Computed values

[r²SCAN+rVV10] ilmenite NiTiO3 [R-3], -1.5% uniaxial strain along [0001] (remark: not the ground state): magnetic moment per atom = 0.4 μB/atom [experimental value: unstrained NiTiO3 (R-3): saturation moment per atom = 0.446 μB (in a saturating field, 1.5 K, pulsed-field magnetisation)]
[Stillinger-Weber (force field)] CdZn3S2Se2 [Pm]: compression modulus = 72 GPa
[PET-MAD-S 1.6 (machine-learned potential)] InGa2Sb3 [Cmc21]: formation energy per atom = -0.2 eV/atom
[PET-MAD-S 1.6 (machine-learned potential)] Ca2Al2In [Immm]: frequency of the lowest Γ-point optical mode (negative values denote imaginary frequencies) = 65.91 cm-1
[HSE06@PBE] half-Heusler LiZnSb: calculated smallest direct gap = 1.550 eV
[HISS] HfIrCuAl [F-43m]: compression modulus = 190 GPa
[DFT-r2SCAN] Cd3S2Se [Imm2]: volume = 26 A^3/atom
[DFT-r2SCAN] InAl2N3 [P3m1] (remark: without LO-TO splitting): highest Γ-point phonon frequency = 844 cm-1